Calculated properties

According to HSE06@PBE, orthorhombic SiO2 (silicon dioxide) (Ima2) (-1% uniaxial strain along [100]) has a theoretical electronic band gap of 7.43 eV. Experimentally, unstrained SiO2 (amorphous, fused silica) has a band gap of 9.0 eV (298 K). According to DFT (LDA), orthorhombic Ni7Co2Fe3 (Amm2) (+2% uniaxial strain along [001]) has a theoretical electronic band gap of 0.00 eV. According to hybrid DFT (HSE06), rhombohedral ScAlO3 (scandium aluminate) (R3c) has a theoretical electronic band gap of 6.62 eV. At the DFT-PBE level, monoclinic Zr2HfCo6Si6 (C2/m) (+3% biaxial strain in the (100) plane, other dimensions held) shows a theoretical electronic band gap of 0.00 eV. According to PBE0@PBE, a sheet of Al2InGaTeSe3 (+2% biaxial strain in its plane) has a theoretical electronic band gap of 3.19 eV. At the HSE06@PBE level, monoclinic CdZnSSe (Pm) (+1% uniaxial strain along [010]) shows a theoretical electronic band gap of 1.87 eV. In the lab, Cd0.5Zn0.5S0.5Se0.5 (wurtzite, P63mc) shows a band gap of 2.43 eV (film, 300 K, optical transmission). According to mBJ, GeHfO4 (Cmmm) (-2.4% uniaxial strain along [001]) has a theoretical electronic band gap of 3.32 eV. According to rVV10, tetragonal GaIn2P3 (I-4m2) (-3% biaxial strain in the (110) plane) has a theoretical electronic band gap of 0.76 eV. According to PBEsol+D3(BJ), trigonal Zn2CaP2 (P-3m1) (-1% uniaxial strain along [0001]) has a theoretical electronic band gap of 0.66 eV. According to hybrid DFT (HSE06), tetragonal Sr2GaTaO6 (strontium gallium tantalate) (I4/m) has a theoretical electronic band gap of 5.71 eV. At the DFT-PBEsol level, HfNbTi2Si4 (Pmmm) (+2% biaxial strain in the (001) plane, other dimensions held) shows a theoretical electronic band gap of 0.00 eV. According to DFT-PBE, orthorhombic GaSc2N3 (Immm) (+3.6% uniaxial strain along [100], other dimensions held) has a theoretical electronic band gap of 0.83 eV. According to DFT-PBE, rhombohedral ZnPbTe2 (R-3m) has a theoretical electronic band gap of 0.00 eV. At the DFT-PBE level, tetragonal TiHf3O8 (I-42m) shows a theoretical electronic band gap of 3.42 eV. According to r²SCAN+rVV10, trigonal Ge2Ga2Te5 (P-3m1) (+2.4% biaxial strain in the (0001) plane) has a theoretical electronic band gap of 0.00 eV. According to HSE06@PBE, monoclinic Ga4P3As (Cm) has a theoretical electronic band gap of 1.95 eV. In the lab, GaP0.75As0.25 (alloy, F-43m) shows a band gap of 2.12 eV (300 K, indirect, single-crystal epitaxial film, optical measurement).